Computed values

The (110) surface of AlSb (space group F-43m) (8.8 Å film) was studied in PBEsol+D3(BJ), where its ionization energy equals 4.88 eV. When the (110) surface of AlSb (F-43m) is measured, the ionisation energy is 5.22 eV (single crystal, (110) face, 2e+17 carriers per cm³, 300 K, p-type, photoemission threshold).
Within PBE0@PBE, the (110) chalcopyrite AgGaS2 surface (film 10.0 angstroms in thickness) is found to have an ionization energy of 7.20 eV.
A sheet of Mo2S3Te (space group Cm) (1 layer) was studied in DFT-LDA, where its ionization energy equals 5.63 eV.
the (10-10) Pb6S5Se surface (space group P-3m1, No. 164) (film 3.7 angstroms in thickness) was studied in DFT (PBE), where its ionization energy equals 4.53 eV.
A nanosheet of 3R-MoSe2 (4L) was studied in DFT-LDA (remark: doubtful), where its ionization energy equals 4.92 eV.
The (010) surface of Rb2S (space group Pnma) (7.6 Å film) was studied in PBE+D3, where its ionization energy equals 2.18 eV.
Within DFT (PBEsol), the (010) Ta2O5 surface (space group Cmmm, No. 65) (film 19.7 angstroms in thickness) is found to have an ionization energy of 5.67 eV.
A nanosheet of ordered GaTe0.5Se0.5 (space group R3m, No. 160) (2L) was studied in r2SCAN+D3(BJ) (remark: doubtful), where its ionization energy equals 5.77 eV.
The (110) surface of zinc-blende GaP (space group F-43m) (13.5 Å film) was studied in DFT (PBEsol), where its ionization energy equals 5.31 eV. In experiments on it, the ionisation energy is 5.95 eV ((110) face).
A nanosheet of Bi3SbTe6 (space group Cm, No. 8) (2L) was studied in HSE06 hybrid DFT, where its ionization energy equals 5.13 eV.
Within HSE06@PBE, the (11-20) surface of CdZnSSe (space group R3m) (6.1 Å film) is found to have an ionization energy of 6.47 eV.
Within PBE+D3(BJ), a sheet of InGaSe2 (space group P-3m1) (1 layer) (remark: doubtful) is found to have an ionization energy of 5.84 eV.
Within DFT (PBEsol), the (10-10) Sc2InAl3N6 surface (space group P31m, No. 157) (film 4.9 angstroms in thickness) is found to have an ionization energy of 4.36 eV.
A nanosheet of MoSeTe (space group P6_3mc, No. 186) (2L) was studied in DFT-LDA (remark: doubtful), where its ionization energy equals 5.74 eV.
the (100) Li2CaGeO4 surface (space group I-42m, No. 121) (film 5.1 angstroms in thickness) was studied in DFT (PBE), where its ionization energy equals 6.87 eV.
Within DFT (PBEsol), a nanosheet of Ge4H (F substituted for the outermost H atoms) is found to have an ionization energy of 7.04 eV.